Simulation summary

## tetragonal BaMgBiF (space group P4/nmm, tetragonal)
HSE06 results
calculated lowest direct bandgap: 1.50 eV
calculated band gap including spin-orbit coupling: 0.89 eV
lab value: band gap 0.9 eV (LaOAgS-type (1111) tetragonal, powder, diffuse reflectance)

## monoclinic Ca2GaGeN (space group P21/m, monoclinic)
HSE06 results
calculated lowest direct bandgap: 1.28 eV

## triclinic AuPS4 (space group P-1, triclinic)
HSE06 results
calculated lowest direct bandgap: 2.34 eV
calculated band gap including spin-orbit coupling: 1.90 eV

## monoclinic Gd5Ru2O12 (space group C2/m, monoclinic)
r²SCAN results
calculated lowest direct bandgap: 1.20 eV
calculated band gap including spin-orbit coupling: 1.18 eV

## monoclinic NaSbBr4 (space group C2/c, monoclinic)
HSE06 results
calculated lowest direct bandgap: 3.41 eV
calculated band gap including spin-orbit coupling: 3.27 eV

## tetragonal NaLaTiO4 (space group P4/nmm, tetragonal)
HSE06 results
calculated lowest direct bandgap: 4.37 eV
calculated band gap including spin-orbit coupling: 4.25 eV
mass per unit volume: 4.94 g/cm^3
signed distance to the hull of all other phases (positive above): 16 meV per atom

## thortveitite-type Ca2As2O7
r²SCAN results
calculated lowest direct bandgap: 4.49 eV

## triclinic InVO4 (space group P-1, triclinic), spin-restricted
r2SCAN+rVV10 results
calculated lowest direct bandgap: 2.30 eV